Calculated properties

ZrNBr (zirconium nitride bromide) (space group No. 166); r2SCAN+rVV10; ΔHf -1.94 eV per atom
As2TeS2 (space group No. 12); rev-vdW-DF2; ΔHf -0.10 eV per atom
CaPdSn2 (space group No. 63); DFT (r2SCAN); ΔHf -0.69 eV per atom
Ca3Mn2O7 (space group Cmc21); r2SCAN+U; ΔHf -2.68 eV per atom
zinc-blende magnesium selenide; DFT (r2SCAN); ΔHf -1.47 eV per atom; vs lab value: MgSe (Fm-3m): formation enthalpy -293 kJ/mol (powder, tabulated experimental enthalpy)
Mn4Co3 (space group No. 139); DFT (r2SCAN); ΔHf -0.15 eV per atom
Mn2FeGe3 (space group No. 65); DFT (r2SCAN); ΔHf -0.08 eV per atom
Ti6NbRh5 (space group No. 71); DFT (r2SCAN); ΔHf -0.73 eV per atom
Zr5CrSb2 (space group I4/mcm); DFT (r2SCAN); ΔHf -0.54 eV per atom
Sc3SiN2 (space group No. 194); DFT (r2SCAN); ΔHf -1.65 eV per atom
W3CrB3 (space group No. 63); DFT (r2SCAN); ΔHf -0.35 eV per atom
La2Zr2O7 (space group Fd-3m); DFT (r2SCAN); ΔHf -3.80 eV per atom; vs lab value: formation enthalpy -4102 kJ/mol (powder, 298 K, high-temperature oxide melt drop solution calorimetry)
B3 beryllium sulfide; r2SCAN+rVV10; ΔHf -1.24 eV per atom; vs lab value: formation enthalpy -234.3 kJ/mol (298 K)
hexagonal cadmium telluride; DFT (r2SCAN); ΔHf -0.57 eV per atom; vs lab value: CdTe (F-43m): formation enthalpy -92 kJ/mol, or -0.477 eV/atom (298 K)
NaSrAs (space group No. 189); DFT (r2SCAN); ΔHf -1.07 eV per atom
SrLa2Sc2O7 (space group P42/mnm); hybrid DFT (HSE06); ΔHf -3.52 eV per atom